Calculated properties

Zr3Fe2Rh, (110) film, about 9 Å thick ({110} on the underlying cubic axes), with Co for the outermost Fe by DFT-r2SCAN => near-Fermi-level density of states (DOS, window half-width ≈ 0.2 eV) 0.548 states/eV per atom, spin polarisation near the Fermi level 0.88 %, largest atomic spin magnetic moment 1.560 μB
Ba2Mg3Si4 in C2/m, no. 12, aluminum incorporated on the magnesium sublattice (AlMg) (site 2 of 3), x_Al = 8.33% by DFT-PBEsol => near-Fermi-level density of states (DOS, window half-width ≈ 0.4 eV) 0.311 states/eV per atom
Mg2CdN2 in I4/mmm, no. 139, (110) surface plane, d_slab = 8.8 Å by DFT-r2SCAN => avg. NN distance r_NN 2.103 Å, film thickness t from the outermost nuclear positions 7.230 Å, smallest interatomic separation 2.067 Å
YIr3B2 in P6/mmm, no. 191 by DFT-r2SCAN => lattice parameter a 5.433 Å, cell length c 3.138 Å, crystallographic density D_x 14.22 g/cm^3, avg. NN distance r_NN 2.372 Å, mean nearest-neighbour (NN) distance of boron for a coordination number of 6 2.219 Å
Ti7WCu8 in Amm2, no. 38 by OFR2 => near-Fermi-level density of states (DOS, window half-width ≈ 0.4 eV) 0.630 states/eV per atom
HfTaCN in P3m1, no. 156, (11-20) surface plane, d_slab = 4.6 Å by DFT-PBEsol => surface energy γ 3.36 J m-2
MgCdZn2O4 in P2/m, no. 10 by GW (G0W0 from PBEsol) => theoretical max. energy gap near E_F 1.913 eV, theoretical electronic gap between occupied and empty levels 1.913 eV
TiVO4 in Pmc21, (110) surface, 10.4 Å film by DFT-r2SCAN => theoretical band gap 0.27 eV
chalcopyrite CdGeP2 in I-42d, no. 122, sulfur incorporated on the phosphorus sublattice (SP), 1/16 substitution by DFT-PBEsol => energy of substitution 0.15 eV
SrCaPd4In2 in P-6m2, neutral Sr vacancy, 32-atom cell, from the pure elements by DFT-r2SCAN (remark: doubtful) => defect formation energy 3.33 eV
MgSc2Au4Al in R-3m, no. 166 by r²SCAN+SOC => near-Fermi-level density of states (DOS, window half-width ≈ 0.4 eV) 0.424 states/eV per atom
BeAg2I4 in I-42m, no. 121 by DD-RSH-CAM => theoretical max. energy gap near E_F 4.668 eV, theoretical electronic gap between occupied and empty levels 4.668 eV
RbKNaSb in F-43m, no. 216, bismuth incorporated on the antimony sublattice (BiSb), 1/8 substitution by DFT-HSE06 (remark: doubtful: it includes the strain energy of another functional's geometry) => energy of substitution 0.16 eV
Ti5Rh3 in P63/mcm, no. 193, neutral titanium vacancy defect (VTi) (8-fold site), 32-atom simulation cell by DFT-HSE06 => near-Fermi-level density of states (DOS, window half-width ≈ 0.4 eV) 0.769 states/eV per atom
YNbSi in P4/nmm, no. 129, (100) surface plane, d_slab = 7.9 Å by SOGGA => theoretical band gap 0.00 eV
SrCuAs, slab cut parallel to the (11-20) plane, thickness: approx. 8 Å, indexing: ordered cell, substitution: Bi for outermost As by DFT-r2SCAN => near-Fermi-level density of states (DOS, window half-width ≈ 0.2 eV) 0.281 states/eV per atom
NaLi2MoO3F3 in R3, no. 146 by DFT-HSE06 (remark: doubtful) => direction-averaged hole mass m_h (harmonic mean) 4.353 m₀
Al3BNP3 in Cm, no. 8 by DFT-r2SCAN => lattice parameter a 11.69 Å, cell parameter along the b axis 3.507 Å, cell length c 6.177 Å, angle between the a and c axes of the conventional cell 99.01 degrees
Zr6ZnSb2 in P-62m, no. 189 by MACE-MPA-0 (machine-learned potential) => softest optical mode frequency at q = 0 (negative if unstable) 74.14 cm⁻¹
Y2TeS in R3m, no. 160, (11-20) surface plane, d_slab = 9.9 Å by r²SCAN+rVV10 => surface energy γ 1.20 J m-2
RbPbAs in P63mc, no. 186, neutral arsenic vacancy defect (VAs), relative to the pure elements, supercell of 24 atoms by r²SCAN+rVV10 (remark: doubtful: the cell, or its vacuum, may be too small for this result) => defect formation energy 1.79 eV
La2NiAgZn in P21/m, no. 11 by PET-OMat-S (machine-learned potential) => K_0 45 GPa
RaI4 in P-1, no. 2, tellurium incorporated on the iodine sublattice (TeI) (site 2 of 4), 1/24 substitution by DFT-PBEsol => energy of substitution 1.69 eV
Mg2ZnO3 in Cmmm, neutral Mg vacancy (site 3 of 3), 48-atom cell by DD-RSH-CAM => theoretical electronic gap between occupied and empty levels 0.000 eV, largest atomic spin magnetic moment 0.496 μB
CoFe in P-6m2, no. 187 by SevenNet-l3i5 (machine-learned potential) => cell volume per atom 11.0 Å^3/atom [experiment: CoFe (Pm-3m): volume = 11.66 Å³/atom (diffraction)]
La3Pd2CuAl3 in P31m by optB88-vdW => near-Fermi-level density of states (DOS, window half-width ≈ 0.4 eV) 0.544 states/eV per atom
Yb2MnS4 in Fd-3m, no. 227, neutral ytterbium vacancy defect (VYb), 28-atom simulation cell by PBEsol+SOC (remark: doubtful; 4f moments left out) => near-Fermi-level density of states (DOS, window half-width ≈ 0.4 eV) 0.319 states/eV per atom, total magnetic moment per cell 17 μB, largest atomic spin magnetic moment 3.967 μB, max. abs. orbital moment on a single atom 0.018 μB
V3Mn2Fe in P4/mmm, no. 123 by DFT-PBEsol => near-Fermi-level density of states (DOS, window half-width ≈ 0.2 eV) 0.814 states/eV per atom, spin polarisation near the Fermi level 36.60 %, polycrystalline shear modulus in the Voigt-Reuss-Hill approximation 111.7 GPa, modulus of elasticity (Hill average) 293.0 GPa, c11 450.4 GPa, c12 164.7 GPa
SrCaAu2Ga2 in P-3m1, no. 164, (11-20) surface plane, d_slab = 6.8 Å by PET-MAD-S 1.6 (machine-learned potential) => surface energy γ 0.99 J m-2
ZrCuGe in I4/mmm, no. 139, silicon incorporated on the germanium sublattice (SiGe), 1/10 substitution by DFT-PBEsol => near-Fermi-level density of states (DOS, window half-width ≈ 0.4 eV) 0.341 states/eV per atom
HfZr3C2S2 in P3m1 by DFT-r2SCAN => near-Fermi-level density of states (DOS, window half-width ≈ 0.4 eV) 0.220 states/eV per atom
CsC2N2I3 in Pmmn, no. 59, phosphorus incorporated on the nitrogen sublattice (PN), 1/8 substitution by DFT (LDA) => theoretical max. energy gap near E_F 3.014 eV, theoretical electronic gap between occupied and empty levels 3.014 eV